Within SCAN, cubic Rh-Ag-Cd compound RhAgCd<sub>2</sub> [Fm-3m] (in the AuAgCd<sub>2</sub> lattice) is found to have a theoretical band gap of 0.00 eV. Within GGA-PBEsol, hexagonal close-packed nickel (FM ordering) is found to have a volume of 10.4 Å³ per atom. Measurements on Ni (Fm-3m) find a volume of 10.94 Å³/atom (293 K, diffraction). Within EAM (force field), Pd2Pt3 [R-3m] is found to have an elastic constant C44 of 55.30 GPa. Within r2SCAN meta-GGA, orthorhombic Ti<sub>3</sub>MoN<sub>2</sub> (titanium molybdenum nitride) [Imm2] ((100) in-plane biaxial strain of -2%) is found to have a lattice constant a of 4.257 Å, a lattice constant b of 4.092 Å, a lattice constant c of 8.424 Å, a density of 6.055 g/cm³, a mean distance to the nearest neighbour of 2.019 Å and a shortest distance from Ti to its first shell of neighbours of 1.974 Å. Within GGA-PBE, orthorhombic Sr<sub>2</sub>HfTiO<sub>6</sub> (strontium hafnium titanium oxide) [Pmm2] is found to have a mean electron effective mass of 1.31 electron masses. TaVC2 [P-6m2] (+2% uniaxial strain along [0001], other dimensions held) was studied in MS2 (remark: doubtful), where its mean Fermi velocity equals 3.329 10⁵ m/s. Within HSE06@PBE, cubic K<sub>2</sub>GaBO<sub>4</sub> [F-43m] (under 5 GPa) is found to have a theoretical smallest direct gap of 5.496 eV. Within PET-MAD-S 1.6 (machine-learned potential), orthorhombic InB<sub>2</sub>Sb<sub>3</sub> [Imm2] is found to have a bulk modulus of 74 GPa.